Q: What does GLLB-SC give for GaAlO3 (gallium aluminum oxide) [R3c]?
A: The harmonic average of the effective mass of holes over crystal directions is 1.865 m0.

Q: What does DFT-PBEsol give for Mn2STe [R-3m]?
A: The mean magnitude of the group velocity on the Fermi surface is 2.237 10⁵ m/s and the largest local magnetic moment (spin contribution) is 3.687 μ_B.

Q: What does DFT (LDA) give for intermetallic CoPtCu2 [Pmmm]?
A: The average DOS within approximately ±0.2 eV of the Fermi level is 1.221 states/eV per atom, the mean magnitude of the group velocity on the Fermi surface is 2.483 10⁵ m/s, the spin polarization near E_F is -70.28 % and the largest local magnetic moment (spin contribution) is 1.636 μ_B.

Task: estimate the DFT-PBE result for bcc Co.
Answer: mean atomic volume 11 Å^3/atom
In the lab, Co (Fm-3m) shows a volume of 11.17 Å³/atom (diffraction).

Q: What does HSEsol give for Cs2PtCl6 (cesium platinum chloride) [Fm-3m] (under uniaxial strain of +1.5% in the [001] direction, other dimensions fixed)?
A: The computed electronic band gap is 3.4 eV.
Experimentally, unstrained Cs2PtCl6 (Fm-3m) has an optical gap of 2.16 eV (powder).

Task: estimate the DFT-PBEsol result for intermetallic RhAl3 [Pm-3m] (+2% uniaxial deformation along [111]).
Answer: lowest zone-center optical phonon frequency (negative if imaginary) 110.5 cm^-1

Q: What does DFT (LDA) give for YPd2Si2 (yttrium palladium silicide) [I4/mmm]?
A: The average DOS within approximately ±0.2 eV of the Fermi level is 0.489 states/eV per atom.

Q: What does BLYP give for Hf8C3N3 [Cm] (Cm order with 67% unlike pairs)?
A: The computed electronic band gap is 0.0 eV.

Q: What does r2SCAN+rVV10 give for Hf2CoNi3Si4 (hafnium cobalt nickel silicide) [C222] (remark: doubtful: it includes the strain energy of another functional's geometry)?
A: The ΔE_f is -0.8 eV/atom.

Q: What does DFT-PBE give for ZrTiS4 (zirconium titanium sulfide) [P-4m2]?
A: The theoretical density is 3.774 g/cm3, the mean nearest-neighbour distance is 2.490 Å, the unit-cell edge length a is 4.321 Å, the cell parameter along the c axis is 6.301 Å and the mean S-site bond distance (CN = 2) is 2.490 Å.

Q: What does DFT (LDA) give for In2NSb [R3m]?
A: The average DOS within approximately ±0.2 eV of the Fermi level is 0.334 states/eV per atom and the mean magnitude of the group velocity on the Fermi surface is 5.196 10⁵ m/s.

Task: estimate the DFT (r2SCAN) result for TiV3O6 [R3] (-0.5% biaxial strain in the (0001) plane) (remark: doubtful: it includes the strain energy of another functional's geometry).
Answer: strain energy 4.498 meV atom⁻¹

Task: estimate the DFT (r2SCAN) result for an ultrathin sheet of PTeSbSe2 (using the PTeAsSe2 cell parameters) (remark: doubtful).
Answer: ionization energy 4.7 eV

Task: estimate the HSE06@PBE result for Mg2CdZnO4 [P4mm].
Answer: computed electronic band gap 2.1 eV

Q: What does PW91 give for Mn2SeTe [P-6m2] (remark: doubtful: it includes the strain energy of another functional's geometry)?
A: The ΔE_f is -0.3 eV/atom.

Task: estimate the PET-OMAD-S (machine-learned potential) result for tetragonal ZrOS [P4/nmm] (-3% uniaxial strain along [110], other dimensions held) (remark: without LO-TO splitting).
Answer: maximum zone-center phonon frequency (no LO-TO splitting) 616 cm^-1

Q: What does hybrid DFT (HSE06) give for a sheet of NiCl2?
A: The ionization energy is 8.2 eV.

Task: estimate the SevenNet-l3i5 (machine-learned potential) result for RbNbS3 [Amm2].
Answer: ΔE_f -1.0 eV/atom

Q: What does DFT-PBEsol give for intermetallic Cd2PtZn [P4/mmm] (under biaxial strain of -2.4% in the (001) plane)?
A: The mean atomic volume is 17 Å^3/atom.

Q: What does DFT-PBEsol give for MgCdSn2Se4 [Cmmm]?
A: The average DOS within approximately ±0.2 eV of the Fermi level is 0.155 states/eV per atom.

Task: estimate the DFT-PBEsol result for K2SnWO6 [Fm-3m].
Answer: ΔE_f -2.1 eV/atom

Q: What does PET-OMAD-S (machine-learned potential) give for W2GeSi3 [Cmmm]?
A: The B_0 is 208 GPa.

Task: estimate the DFT-PBE result for WMoS4 [P-6m2] (+3% uniaxial strain along [11-20]).
Answer: computed minimum vertical band gap 1.354 eV
Experimentally, unstrained WMoS4 (alloy, P63/mmc) has a smallest direct gap of 1.92 eV (80 K, reflectance).

Q: What does B3LYP give for PbZnS2 [P3m1]?
A: The computed electronic band gap is 1.9 eV.

Q: What does r2SCAN+D3(BJ)-ATM give for WVS3Se [P3m1]?
A: The mean atomic volume is 19 Å^3/atom.

Q: What does PBE0 give for Ge2SbScTe5 [P3m1]?
A: The computed electronic band gap is 1.3 eV.

Q: What does DFT-PBEsol give for Ca3GeS [Imma]?
A: The ΔE_f is -1.1 eV/atom.

Q: What does r2SCAN+SOC give for In2AlSb3 (indium aluminum antimonide) [P-3m1]?
A: The B_0 is 57 GPa.

Q: What does DFT-PBE give for WMo7N8 [P3m1]?
A: The mean atomic volume is 10 Å^3/atom.

Q: What does DFT-PBEsol give for SiGe [Pmma]?
A: The B_0 is 82 GPa.

Q: What does MACE-MPA-0 (machine-learned potential) give for zinc-blende BeS [F-43m] (+1.5% uniaxial strain along [001])?
A: The strain energy is 1.110 meV atom⁻¹ and the uniaxial tensile stress (negative in compression) is 1.666 GPa.

Task: estimate the DFT-PBE result for Fe [Fm-3m] (remark: doubtful).
Answer: average DOS within approximately ±0.2 eV of the Fermi level 1.736 states/eV per atom, mean magnitude of the group velocity on the Fermi surface 3.573 10⁵ m/s, G_Hill 171.5 GPa, E_VRH 429.0 GPa, elastic constant C11 423.9 GPa and elastic constant C12 218.3 GPa
Experimentally, Fe (α, bcc, Im-3m) has a shear modulus of 84 GPa and a Young's modulus of 207 GPa (298 K).